Simulation summary

WC run on ScAlN2 in R-3m, (11-20) surface, 9.1 Å film (remark: doubtful: it includes the strain energy of another functional's geometry) finished: surface energy per unit area = 3.0 J/m^2
MACE-MPA-0 (machine-learned potential) run on HfTaZr2Nb4W4 in #25 finished: K0 = 178 GPa
r2SCAN meta-GGA run on GaAl2Sb3 in P3m1, (11-20) surface, 6.5 Å film finished: ionization energy = 5.0 eV
r2SCAN+rVV10 run on KCrAs2S7 in #5, Te_S center (site 1 of 4), 1 in 21 finished: net spin magnetic moment per cell = 8.999 Bohr magnetons, largest atomic spin magnetic moment = 2.881 Bohr magnetons
DFT (PBE) run on MgZn2Si3N6 in #157 (remark: doubtful) finished: hole effective mass mh* harmonically averaged over directions = 0.758 m_e
SevenNet-l3i5 (machine-learned potential) run on Al4GeO8 in #12 (remark: without LO-TO splitting) finished: highest phonon wavenumber at q = 0 (without LO–TO splitting) = 859 cm-1
EAM (force field) run on hcp elemental silver finished: V/N = 17 Å3/atom [expt.: volume = 17.81 Å³/atom (diffraction)]
DFT (PBE) run on ZrTiH2 in Pmmm, neutral Ti vacancy, 32-atom cell finished: DOS within ~0.4 eV of EF = 0.605 states/eV per atom
DFT (PBE) run on LiSbTe2 in #164, (11-20) face, 6.4 Å film finished: ionization energy = 4.9 eV
PBE0 run on LiNbO3-type magnesium metasilicate, Si_Mg⁰ center, 40-atom cell finished: calculated HOMO-LUMO gap = 4.359 eV
MACE-MPA-0 (machine-learned potential) run on CdScInSe4 in P222 finished: vt (polycrystal) = 1.553 km/s, Debye temperature derived from elastic moduli = 164.8 K
DFT (PBEsol) run on In2SiGeO7 in #8 finished: mean Ge–neighbor distance (4 nearest neighbors) = 1.756 angstrom, mean Si–neighbor distance (4 nearest neighbors) = 1.644 angstrom
DFT (PBEsol) run on 3R-copper indium oxide, V_In⁰ center, 28-atom cell finished: net spin magnetic moment per cell = 3 Bohr magnetons, largest atomic spin magnetic moment = 0.260 Bohr magnetons
WC run on ordered Sc0.75Al0.25N in #12, V_Sc⁰ center (site 1 of 2), 32-atom cell, from the pure elements (remark: doubtful: it includes the strain energy of another functional's geometry) finished: E_f = 9.4 eV
r2SCAN+rVV10 run on C54 TiGe2 in Fddd, (010) surface, 4.3 Å film finished: work function φ = 4.7 eV
DFT-LDA run on ordered W0.5Mo0.5Se2 in #12 finished: calculated band-gap energy = 0.7 eV [expt.: W0.5Mo0.5Se2 (monolayer, P63/mmc): optical gap = 1.57 eV (monolayer, 300 K, photoluminescence)]